Calculated properties

Crystal; Symmetry; Case; Theory; Remark; Result; lab value
Zr2Ti2C3; C2/m; -; r2SCAN+rVV10; -; density of states within about 0.2 eV of the Fermi energy 0.387 states/eV per atom; -
ordered Hf0.5Zr1.5Au(110) surface; P4mm; 6.9 Å film; DFT-HSE06; doubtful: it includes the strain energy of another functional's geometry; surface energy 1.96 J/m²; -
Mg3Zn5S5Te3; P3m1; neutral v_Zn defect (site 4 of 5), 48-atom cell, from the pure elements; WC; doubtful: it includes the strain energy of another functional's geometry; defect formation energy 2.76 eV; -
TiRuO3; P21/m; -; DFT-PBEsol; -; calculated band gap Eg 0.66 eV; -
Co2NiPd; Pmm2; -; TPSS; -; "density of states within about 0.4 eV of the Fermi energy 1.090 states/eV per atom; spin polarisation near the Fermi level -71.54 %; maximum local spin moment 1.811 μ_B; energy of mixing ΔE_mix (reference states: CoNi and CoPd, both in space group P-6m2) 21.60 meV per atom"; -
HfSnPtSe6; -; Sb_Sn defect in a sheet, 1 in 4; DFT-PBEsol; -; "calculated largest Eg near the Fermi energy 0.406 eV; calculated E_LUMO − E_HOMO 0.000 eV"; -
ilmenite-type calcium tin oxide; -; Lu_Ca defect, 25% Lu; TASK; -; "calculated largest Eg near the Fermi energy 3.814 eV; calculated E_LUMO − E_HOMO 0.000 eV"; undoped CaSnO3 (R-3): band gap = 4.4 eV (powder, optical absorption)
DyAgCu4; F-43m; In_Ag defect, 1 in 4; DFT-r2SCAN; doubtful: the cells may be in different spin or electronic states, so their differences needn't come from the stated change; substitution energy -1.00 eV; -